Task: estimate the Boltzmann equation in r²SCAN result for Cu2Ga2Te3Se (C2).
Answer: share of the lattice thermal conductivity that is tunnelling between modes at 300 K by the Boltzmann equation in r2SCAN 0.93 %, ratio of the best direction's lattice thermal conductivity to the worst's at 300 K by the Boltzmann equation in r2SCAN 1.07, lattice thermal conductivity in its worst direction at 300 K by the Boltzmann equation in r2SCAN 8.70 W/(m K), mean width of the phonons, as a share of their frequency, at 300 K by the Boltzmann equation in r2SCAN 1.30 % and mean lattice thermal conductivity at 300 K by the Boltzmann equation in r2SCAN 8.94 W/(m K)

Q: What does Boltzmann equation in r²SCAN give for Ag2CdGeTe4 (I-4)?
A: The share of the lattice thermal conductivity that is tunnelling between modes at 300 K by the Boltzmann equation in r2SCAN is 8.13 %, the ratio of the best direction's lattice thermal conductivity to the worst's at 300 K by the Boltzmann equation in r2SCAN is 1.02, the lattice thermal conductivity in its worst direction at 300 K by the Boltzmann equation in r2SCAN is 1.08 W/(m K), the mean width of the phonons, as a share of their frequency, at 300 K by the Boltzmann equation in r2SCAN is 5.01 % and the mean lattice thermal conductivity in r2SCAN at 300 K is 1.09 W/(m K).

Task: estimate the Boltzmann equation in r²SCAN+rVV10 result for beta-NaGaO2.
Answer: share of the lattice thermal conductivity that is tunnelling between modes at 300 K by the Boltzmann equation in r2SCAN 4.41 %, ratio of the best direction's lattice thermal conductivity to the worst's at 300 K by the Boltzmann equation in r2SCAN 1.39, lattice thermal conductivity in its worst direction at 300 K by the Boltzmann equation in r2SCAN 7.85 W/(m K), mean width of the phonons, as a share of their frequency, at 300 K by the Boltzmann equation in r2SCAN 1.74 % and mean lattice thermal conductivity at 300 K by the Boltzmann equation in r2SCAN 9.45 W/(m K)

Task: estimate the Boltzmann equation in r²SCAN result for Ca3Lu4O9 (R3).
Answer: share of the lattice thermal conductivity that is tunnelling between modes at 300 K by the Boltzmann equation in r2SCAN 13.71 %, ratio of the lattice thermal conductivity in r2SCAN at 300 K in the best direction to that in the worst 1.18, lattice thermal conductivity in r2SCAN at 300 K in the worst direction 3.18 W/(m K), mean width of the phonons, as a share of their frequency, in r2SCAN at 300 K 3.3 % and mean lattice thermal conductivity at 300 K by the Boltzmann equation in r2SCAN 3.37 W/(m K)

Task: estimate the Boltzmann equation in r²SCAN result for Cd3MnTe4 (Pmm2).
Answer: share of the lattice thermal conductivity that is tunnelling between modes at 300 K by the Boltzmann equation in r2SCAN 1.49 % and mean width of the phonons, as a share of their frequency, in r2SCAN at 300 K 2.0 %

Q: What does Boltzmann equation in r²SCAN give for Cu2ZnSiTe2S2 (C2)?
A: The share of the lattice thermal conductivity that is tunnelling between modes at 300 K by the Boltzmann equation in r2SCAN is 1.34 %, the ratio of the best direction's lattice thermal conductivity to the worst's at 300 K by the Boltzmann equation in r2SCAN is 1.06, the lattice thermal conductivity in r2SCAN at 300 K in the worst direction is 5.74 W/(m K), the mean width of the phonons, as a share of their frequency, at 300 K by the Boltzmann equation in r2SCAN is 2.43 % and the mean lattice thermal conductivity at 300 K by the Boltzmann equation in r2SCAN is 5.89 W/(m K).

Task: estimate the Boltzmann equation in r²SCAN+rVV10 result for In2AlAs3 (I-4m2).
Answer: share of the lattice thermal conductivity that is tunnelling between modes at 300 K by the Boltzmann equation in r2SCAN 0.43 %, ratio of the best direction's lattice thermal conductivity to the worst's at 300 K by the Boltzmann equation in r2SCAN 1.58, lattice thermal conductivity in its worst direction at 300 K by the Boltzmann equation in r2SCAN 12.76 W/(m K), mean width of the phonons, as a share of their frequency, at 300 K by the Boltzmann equation in r2SCAN 0.65 % and mean lattice thermal conductivity in r2SCAN with dispersion forces at 300 K 17.7 W/(m K)

Task: estimate the Boltzmann equation in r²SCAN result for Ag2HfTe3 (C2/m).
Answer: share of the lattice thermal conductivity that is tunnelling between modes at 300 K by the Boltzmann equation in r2SCAN 13.72 %, ratio of the best direction's lattice thermal conductivity to the worst's at 300 K by the Boltzmann equation in r2SCAN 1.84, lattice thermal conductivity in its worst direction at 300 K by the Boltzmann equation in r2SCAN 0.56 W/(m K), mean width of the phonons, as a share of their frequency, at 300 K by the Boltzmann equation in r2SCAN 5.91 % and mean lattice thermal conductivity in r2SCAN at 300 K 0.807 W/(m K)

Q: What does Boltzmann equation in r²SCAN give for FeSi2 (Cmce)?
A: The share of the lattice thermal conductivity that is tunnelling between modes at 300 K by the Boltzmann equation in r2SCAN is 2.73 %, the ratio of the best direction's lattice thermal conductivity to the worst's at 300 K by the Boltzmann equation in r2SCAN is 1.02, the lattice thermal conductivity in its worst direction at 300 K by the Boltzmann equation in r2SCAN is 26.59 W/(m K), the mean width of the phonons, as a share of their frequency, at 300 K by the Boltzmann equation in r2SCAN is 0.32 % and the mean lattice thermal conductivity in r2SCAN at 300 K is 26.9 W/(m K).
In the lab, it shows a thermal conductivity of 12.2 W/(m K) (polycrystal, 293 K).

Task: estimate the Boltzmann equation in r²SCAN result for CuIn3P2Te2 (P-4m2).
Answer: share of the lattice thermal conductivity that is tunnelling between modes at 300 K by the Boltzmann equation in r2SCAN 0.42 %, ratio of the best direction's lattice thermal conductivity to the worst's at 300 K by the Boltzmann equation in r2SCAN 1.68, lattice thermal conductivity in its worst direction at 300 K by the Boltzmann equation in r2SCAN 7.57 W/(m K), mean width of the phonons, as a share of their frequency, at 300 K by the Boltzmann equation in r2SCAN 0.74 % and mean lattice thermal conductivity at 300 K by the Boltzmann equation in r2SCAN 10.99 W/(m K)

Q: What does Boltzmann equation in r²SCAN+rVV10 give for Pb2P2Se6 (P2_1/c)?
A: The share of the lattice thermal conductivity that is tunnelling between modes at 300 K by the Boltzmann equation in r2SCAN is 36.67 %, the ratio of the best direction's lattice thermal conductivity to the worst's at 300 K by the Boltzmann equation in r2SCAN is 1.18, the lattice thermal conductivity in its worst direction at 300 K by the Boltzmann equation in r2SCAN is 0.35 W/(m K), the mean width of the phonons, as a share of their frequency, at 300 K by the Boltzmann equation in r2SCAN is 6.59 % and the mean lattice thermal conductivity at 300 K by the Boltzmann equation in r2SCAN is 0.37 W/(m K).

Q: What does Boltzmann equation in r²SCAN+rVV10 give for Ga4SnSb2Te (I-42m)?
A: The share of the lattice thermal conductivity that is tunnelling between modes at 300 K by the Boltzmann equation in r2SCAN is 1.04 %, the ratio of the best direction's lattice thermal conductivity to the worst's at 300 K by the Boltzmann equation in r2SCAN is 1.12, the lattice thermal conductivity in its worst direction at 300 K by the Boltzmann equation in r2SCAN is 13.32 W/(m K), the mean width of the phonons, as a share of their frequency, at 300 K by the Boltzmann equation in r2SCAN is 0.74 % and the mean lattice thermal conductivity in r2SCAN with dispersion forces at 300 K is 14.38 W/(m K).

Q: What does Boltzmann equation in r²SCAN give for Cu2Ga2SeS3 (C2)?
A: The share of the lattice thermal conductivity that is tunnelling between modes at 300 K by the Boltzmann equation in r2SCAN is 1.41 %, the ratio of the best direction's lattice thermal conductivity to the worst's at 300 K by the Boltzmann equation in r2SCAN is 1.18, the lattice thermal conductivity in its worst direction at 300 K by the Boltzmann equation in r2SCAN is 8.33 W/(m K), the mean width of the phonons, as a share of their frequency, at 300 K by the Boltzmann equation in r2SCAN is 2.53 % and the mean lattice thermal conductivity in r2SCAN at 300 K is 9.12 W/(m K).

Q: What does Boltzmann equation in r²SCAN give for ullmannite-type BiIrTe?
A: The share of the lattice thermal conductivity that is tunnelling between modes at 300 K by the Boltzmann equation in r2SCAN is 0.49 %, the ratio of the best direction's lattice thermal conductivity to the worst's at 300 K by the Boltzmann equation in r2SCAN is 1.00, the lattice thermal conductivity in its worst direction at 300 K by the Boltzmann equation in r2SCAN is 12.17 W/(m K), the mean width of the phonons, as a share of their frequency, at 300 K by the Boltzmann equation in r2SCAN is 0.27 % and the mean lattice thermal conductivity at 300 K by the Boltzmann equation in r2SCAN is 12.17 W/(m K).

Task: estimate the Boltzmann equation in r²SCAN result for RbPrO2 (R-3m).
Answer: share of the lattice thermal conductivity that is tunnelling between modes at 300 K by the Boltzmann equation in r2SCAN 2.93 %, ratio of the best direction's lattice thermal conductivity to the worst's at 300 K by the Boltzmann equation in r2SCAN 2.36, lattice thermal conductivity in its worst direction at 300 K by the Boltzmann equation in r2SCAN 2.80 W/(m K), mean width of the phonons, as a share of their frequency, at 300 K by the Boltzmann equation in r2SCAN 2.64 % and mean lattice thermal conductivity in r2SCAN at 300 K 5.34 W/(m K)

Q: What does Boltzmann equation in r²SCAN+rVV10 give for Mg2SeS (P-4m2)?
A: The share of the lattice thermal conductivity that is tunnelling between modes at 300 K by the Boltzmann equation in r2SCAN is 0.00 %, the ratio of the best direction's lattice thermal conductivity to the worst's at 300 K by the Boltzmann equation in r2SCAN is 1.28, the lattice thermal conductivity in its worst direction at 300 K by the Boltzmann equation in r2SCAN is 16.52 W/(m K), the mean width of the phonons, as a share of their frequency, at 300 K by the Boltzmann equation in r2SCAN is 0.70 % and the mean lattice thermal conductivity at 300 K by the Boltzmann equation in r2SCAN is 19.60 W/(m K).

Q: What does Boltzmann equation in r²SCAN+rVV10 give for BeCdSn2P4 (I-4)?
A: The share of the lattice thermal conductivity that is tunnelling between modes at 300 K by the Boltzmann equation in r2SCAN is 0.28 %, the ratio of the best direction's lattice thermal conductivity to the worst's at 300 K by the Boltzmann equation in r2SCAN is 1.11, the lattice thermal conductivity in its worst direction at 300 K by the Boltzmann equation in r2SCAN is 17.46 W/(m K), the mean width of the phonons, as a share of their frequency, at 300 K by the Boltzmann equation in r2SCAN is 0.55 % and the mean lattice thermal conductivity at 300 K by the Boltzmann equation in r2SCAN is 18.69 W/(m K).

Task: estimate the Boltzmann equation in r²SCAN result for K3Nb8O21 (P6_3/mcm).
Answer: share of the lattice thermal conductivity that is tunnelling between modes at 300 K by the Boltzmann equation in r2SCAN 46.71 % and mean width of the phonons, as a share of their frequency, at 300 K by the Boltzmann equation in r2SCAN 5.85 %

Q: What does Boltzmann equation in r²SCAN give for W3TeO12 (P1)?
A: The share of the lattice thermal conductivity that is tunnelling between modes at 300 K by the Boltzmann equation in r2SCAN is 4.12 %, the ratio of the lattice thermal conductivity in r2SCAN at 300 K in the best direction to that in the worst is 1.22, the lattice thermal conductivity in r2SCAN at 300 K in the worst direction is 10.01 W/(m K), the mean width of the phonons, as a share of their frequency, in r2SCAN at 300 K is 1.5 % and the mean lattice thermal conductivity at 300 K by the Boltzmann equation in r2SCAN is 10.99 W/(m K).

Q: What does Boltzmann equation in r²SCAN+rVV10 give for kawazulite (Bi2Te2Se)?
A: The share of the lattice thermal conductivity that is tunnelling between modes at 300 K by the Boltzmann equation in r2SCAN is 6.00 %, the ratio of the best direction's lattice thermal conductivity to the worst's at 300 K by the Boltzmann equation in r2SCAN is 3.42, the lattice thermal conductivity in r2SCAN with dispersion forces at 300 K in the worst direction is 0.71 W/(m K), the mean width of the phonons, as a share of their frequency, in r2SCAN with dispersion forces at 300 K is 3.1 % and the mean lattice thermal conductivity at 300 K by the Boltzmann equation in r2SCAN is 1.86 W/(m K).
In the lab, it shows a thermal conductivity of 1.56 W/(m K).

Task: estimate the Boltzmann equation in r²SCAN+rVV10 result for MnSb2Se4 (C2/m).
Answer: share of the lattice thermal conductivity that is tunnelling between modes at 300 K by the Boltzmann equation in r2SCAN 17.00 % and mean width of the phonons, as a share of their frequency, at 300 K by the Boltzmann equation in r2SCAN 3.60 %

Task: estimate the Boltzmann equation in r²SCAN result for AgZn2GaSe4 (I-42m).
Answer: share of the lattice thermal conductivity that is tunnelling between modes at 300 K by the Boltzmann equation in r2SCAN 4.00 %, ratio of the best direction's lattice thermal conductivity to the worst's at 300 K by the Boltzmann equation in r2SCAN 1.03, lattice thermal conductivity in its worst direction at 300 K by the Boltzmann equation in r2SCAN 3.05 W/(m K), mean width of the phonons, as a share of their frequency, at 300 K by the Boltzmann equation in r2SCAN 2.10 % and mean lattice thermal conductivity in r2SCAN at 300 K 3.1 W/(m K)

Task: estimate the Boltzmann equation in r²SCAN result for ZnCN2 (I-42d).
Answer: share of the lattice thermal conductivity that is tunnelling between modes at 300 K by the Boltzmann equation in r2SCAN 8.09 %, ratio of the best direction's lattice thermal conductivity to the worst's at 300 K by the Boltzmann equation in r2SCAN 1.21, lattice thermal conductivity in its worst direction at 300 K by the Boltzmann equation in r2SCAN 5.36 W/(m K), mean width of the phonons, as a share of their frequency, at 300 K by the Boltzmann equation in r2SCAN 2.35 %, mean lattice thermal conductivity at 300 K by the Boltzmann equation in r2SCAN 5.73 W/(m K) and mean lattice thermal conductivity in r2SCAN at 300 K in grains of 20 nm 2.55 W/(m K)

Task: estimate the Boltzmann equation in r²SCAN+rVV10 result for GeSiO3 (R-3).
Answer: share of the lattice thermal conductivity that is tunnelling between modes at 300 K by the Boltzmann equation in r2SCAN 1.14 % and mean width of the phonons, as a share of their frequency, at 300 K by the Boltzmann equation in r2SCAN 0.98 %

Q: What does Boltzmann equation in r²SCAN give for zinc blende AlAs (F-43m)?
A: The share of the lattice thermal conductivity that is tunnelling between modes at 300 K by the Boltzmann equation in r2SCAN is 0.00 %, the ratio of the best direction's lattice thermal conductivity to the worst's at 300 K by the Boltzmann equation in r2SCAN is 1.00, the lattice thermal conductivity in its worst direction at 300 K by the Boltzmann equation in r2SCAN is 101.92 W/(m K), the mean width of the phonons, as a share of their frequency, at 300 K by the Boltzmann equation in r2SCAN is 0.30 % and the mean lattice thermal conductivity in r2SCAN at 300 K is 101.9 W/(m K).
Experimentally, it has a thermal conductivity of 98 W/(m K) (300 K).

Task: estimate the Boltzmann equation in r²SCAN+rVV10 result for MgCd2S3 (Cmc2_1).
Answer: share of the lattice thermal conductivity that is tunnelling between modes at 300 K by the Boltzmann equation in r2SCAN 1.00 %, ratio of the best direction's lattice thermal conductivity to the worst's at 300 K by the Boltzmann equation in r2SCAN 1.23, lattice thermal conductivity in its worst direction at 300 K by the Boltzmann equation in r2SCAN 5.64 W/(m K), mean width of the phonons, as a share of their frequency, at 300 K by the Boltzmann equation in r2SCAN 1.30 % and mean lattice thermal conductivity at 300 K by the Boltzmann equation in r2SCAN 6.24 W/(m K)

Task: estimate the Boltzmann equation in r²SCAN result for K2NiF4-type Sr2TiO4.
Answer: share of the lattice thermal conductivity that is tunnelling between modes at 300 K by the Boltzmann equation in r2SCAN 8.23 %, ratio of the best direction's lattice thermal conductivity to the worst's at 300 K by the Boltzmann equation in r2SCAN 1.30, lattice thermal conductivity in its worst direction at 300 K by the Boltzmann equation in r2SCAN 5.06 W/(m K), mean width of the phonons, as a share of their frequency, at 300 K by the Boltzmann equation in r2SCAN 3.61 % and mean lattice thermal conductivity in r2SCAN at 300 K 6.07 W/(m K)
Measurements on Sr2TiO4 (I4/mmm) find a thermal conductivity of 2.9 W/(m K) (film, 200 nm, along c, 295 K, time-domain thermoreflectance).

Q: What does Boltzmann equation in r²SCAN give for Ag2GeO3 (P212121)?
A: The share of the lattice thermal conductivity that is tunnelling between modes at 300 K by the Boltzmann equation in r2SCAN is 27.75 %, the ratio of the lattice thermal conductivity in r2SCAN at 300 K in the best direction to that in the worst is 1.37, the lattice thermal conductivity in r2SCAN at 300 K in the worst direction is 1.15 W/(m K), the mean width of the phonons, as a share of their frequency, in r2SCAN at 300 K is 4.2 % and the mean lattice thermal conductivity at 300 K by the Boltzmann equation in r2SCAN is 1.37 W/(m K).

Q: What does Boltzmann equation in r²SCAN give for layered perovskite Ca3Ti2O7?
A: The share of the lattice thermal conductivity that is tunnelling between modes at 300 K by the Boltzmann equation in r2SCAN is 32.09 %, the ratio of the best direction's lattice thermal conductivity to the worst's at 300 K by the Boltzmann equation in r2SCAN is 1.10, the lattice thermal conductivity in its worst direction at 300 K by the Boltzmann equation in r2SCAN is 3.28 W/(m K), the mean width of the phonons, as a share of their frequency, at 300 K by the Boltzmann equation in r2SCAN is 3.80 %, the mean lattice thermal conductivity at 300 K by the Boltzmann equation in r2SCAN is 3.49 W/(m K) and the mean lattice thermal conductivity in r2SCAN at 300 K in grains of 20 nm is 2.41 W/(m K).

Q: What does Boltzmann equation in r²SCAN+rVV10 give for Mg2HgCdSe4 (I-42m)?
A: The share of the lattice thermal conductivity that is tunnelling between modes at 300 K by the Boltzmann equation in r2SCAN is 5.80 %, the ratio of the lattice thermal conductivity in r2SCAN with dispersion forces at 300 K in the best direction to that in the worst is 1.72, the lattice thermal conductivity in r2SCAN with dispersion forces at 300 K in the worst direction is 1.28 W/(m K), the mean width of the phonons, as a share of their frequency, in r2SCAN with dispersion forces at 300 K is 2.5 % and the mean lattice thermal conductivity at 300 K by the Boltzmann equation in r2SCAN is 1.90 W/(m K).

Q: What does Boltzmann equation in r²SCAN give for Sr2ZnMoO6 (P21/c)?
A: The share of the lattice thermal conductivity that is tunnelling between modes at 300 K by the Boltzmann equation in r2SCAN is 26.28 %, the ratio of the best direction's lattice thermal conductivity to the worst's at 300 K by the Boltzmann equation in r2SCAN is 1.10, the lattice thermal conductivity in its worst direction at 300 K by the Boltzmann equation in r2SCAN is 2.16 W/(m K), the mean width of the phonons, as a share of their frequency, in r2SCAN at 300 K is 4.1 % and the mean lattice thermal conductivity in r2SCAN at 300 K is 2.29 W/(m K).

Q: What does Boltzmann equation in r²SCAN give for TiOSe (P213)?
A: The share of the lattice thermal conductivity that is tunnelling between modes at 300 K by the Boltzmann equation in r2SCAN is 2.80 %, the ratio of the best direction's lattice thermal conductivity to the worst's at 300 K by the Boltzmann equation in r2SCAN is 1.00, the lattice thermal conductivity in its worst direction at 300 K by the Boltzmann equation in r2SCAN is 7.84 W/(m K), the mean width of the phonons, as a share of their frequency, at 300 K by the Boltzmann equation in r2SCAN is 1.72 % and the mean lattice thermal conductivity in r2SCAN at 300 K is 7.84 W/(m K).